Simulation summary

crystal	symmetry	system	theory	remark	result	measured
tetragonal CaWO4	I4_1/a, tetragonal	at a pressure of 6 GPa	DFT (r2SCAN)	-	electron band mass 3.75 m₀	-
orthorhombic Ga2In3YN6	Amm2, orthorhombic	-	PET-OMAD-S (machine-learned potential)	without LO-TO splitting	highest phonon wavenumber at q = 0 (without LO–TO splitting) 621 1/cm	-
rhombohedral ordered Cd0.6Zn0.4S0.8Se0.2	R3m, rhombohedral	-	Stillinger-Weber (force field)	-	C44 33.57 GPa; Poisson's ratio (Voigt–Reuss–Hill average) 0.277; isotropic aggregate V_P 5.022 km/s; transverse sound velocity v_t of the polycrystalline aggregate 2.789 km/s; Debye temperature from elastic constants 324.1 K	-
AgBiPCl	-	2D form, under an in-plane biaxial strain of +1%	rSCAN	-	theoretical electronic band gap 0.78 eV	-
h-BN	P6_3/mmc, hexagonal	+2% equibiaxial strain in (0001), other strain components zero	rev-vdW-DF2	doubtful	m_h* (harmonic average over directions) 0.965 m₀; E_strained − E_unstrained 22.59 meV per atom	-
hexagonal ordered LuIn0.5Ga0.5O3	P-6m2, hexagonal	-	HSE06@PBE	-	theoretical electronic band gap 3.69 eV	-
Nb2O5	Pbam	-	DFT-PBE	-	V/N 18.0 Å³/atom	Nb2O5 (C2/c): volume 11.91 Å³/atom (diffraction)
tetragonal Ta2MnFe	P4/mmm, tetragonal	-	DFT (r2SCAN)	-	magnetization M 0.22 μ_B/atom	-